| formula | space group | system | experiment | method | remark | calculated smallest direct gap [eV] |
|---|---|---|---|---|---|---|
| HfTiO4 | C2/m | +3% biaxial strain in the (001) plane | - | B3LYP+D3(BJ)-ATM | - | 5.140 |
| KLaO6Zr2 | Pmm2 | - | - | GGA-PBE | - | 3.461 |
| ordered Sc0.5In0.25Al0.25N | Cm | under 2.5 GPa | - | PBEsol0 | - | 3.355 |
| rock-salt LiCl | Fm-3m | +4.5% biaxial strain in the (110) plane, other dimensions held | unstrained LiCl (Fm-3m): band gap = 9.33 eV | B3LYP+D3(BJ) | - | 7.727 |
| Sc2GaAlO6 | P-6m2 | +1.6% uniaxial strain along [0001] | - | HSE | - | 5.027 |
| ordered AlP0.25As0.5Sb0.25 | Pmm2 | - | - | HSE06@PBE | - | 1.622 |
| Cl3In | - | nanosheet | - | GGA-PBE | - | 4.068 |
| ordered Mg0.625Zn0.375O | R3m | (0001) biaxial strain, ε = -0.5% | - | AM05 | - | 1.905 |
| GeSi11 | P3m1 | - | - | GFN1-xTB (tight binding) | - | 1.138 |
| LaO3Sc | I4/mcm | - | LaO3Sc (Pnma): band gap = 6.0 eV (onset of optical conductivity) | HSE | - | 4.715 |
| W3MoS7Se | P3m1 | - | - | rev-vdW-DF2 | - | 1.431 |
| CuH2KO2 | C2 | under 10 GPa | - | r²SCAN | - | 3.104 |
| tetragonal rutile O2Sn | - | - | band gap = 3.6 eV (bulk) | revPBE | doubtful: the gap is so narrow that the bands may be crossed or inverted | 0.049 |
| Ca2O6SnTi | P4/mmm | - | - | HSE | - | 3.963 |
| FMg2ScSe3 | P-6m2 | (0001) biaxial strain, ε = -3% | - | GGA-PBEsol | - | 1.274 |
| C2Cs2Pd | P-3m1 | under 2 GPa | - | HSE06@PBE | - | 2.882 |